Task: estimate the MACE-MPA-0 (machine-learned potential) result for Ba2SrZr3O9 (space group P-3m1) (remark: without LO-TO splitting).
Answer: maximum zone-center phonon frequency (no LO-TO splitting) 762 1/cm

Task: estimate the r2SCAN+SOC result for bismuth antimonide (space group P4/mmm) (started as P4/mmm) (remark: doubtful).
Answer: average electron speed at the Fermi level 12.33 10⁵ m/s

Task: estimate the RPBE result for BaGa2B2 (space group I4/mmm).
Answer: computed bandgap energy 0.00 eV

Task: estimate the DFT (PBE) result for WSn3S8 (space group R-3m).
Answer: mean atomic volume 24.2 A^3/atom

Task: estimate the PET-OMat-S (machine-learned potential) result for body-centered cubic molybdenum.
Answer: mean atomic volume 15.8 A^3/atom
In experiments on it, the volume is 15.58 Å³/atom (diffraction).

Task: estimate the DFT-LDA result for AlCu (space group P-6m2).
Answer: mean atomic volume 12.7 A^3/atom
As measured, AlCu (C2/m) has a volume of 14.03 Å³/atom (diffraction).

Task: estimate the SevenNet-l3i5 (machine-learned potential) result for IrCu (space group Cmmm).
Answer: heat of formation 0.19 eV/atom

Task: estimate the GW (G0W0@PBEsol) result for Y3Sc2InN6 (space group P3m1).
Answer: computed direct gap E_g,dir 1.837 eV

Q: What does DFT (PBEsol) give for CdHgZnTe3 (space group P3m1) (remark: doubtful: it includes the strain energy of another functional's geometry)?
A: The heat of formation is -0.26 eV/atom.

Task: estimate the DFT (PBE) result for α-dirhodium trioxide (+3% biaxial strain in the (0001) plane).
Answer: mean atomic volume 11.1 A^3/atom

Q: What does PET-OMat-S (machine-learned potential) give for tetragonal perovskite barium metatitanate (at 7.5 GPa) (remark: without LO-TO splitting)?
A: The maximum zone-center phonon frequency (no LO-TO splitting) is 517 1/cm.
When BaTiO3 (tetragonal perovskite, P4mm) at ambient pressure is measured, the highest zone-centre phonon is 520 cm⁻¹ (powder, 300 K, Raman spectroscopy).

Task: estimate the DFT (PBEsol) result for pyrite-type PtP2 (space group Pa-3).
Answer: ρ 9.242 g/cm3, average nearest-neighbor distance ⟨d_NN⟩ 2.255 Å, lattice parameter a 5.695 Å and average of the 4 shortest interatomic distances from the P site 2.339 Å
When PtP2 (Pa-3) is measured, the density is 9.01 g/cm³ (298 K) and a = 5.696 Å.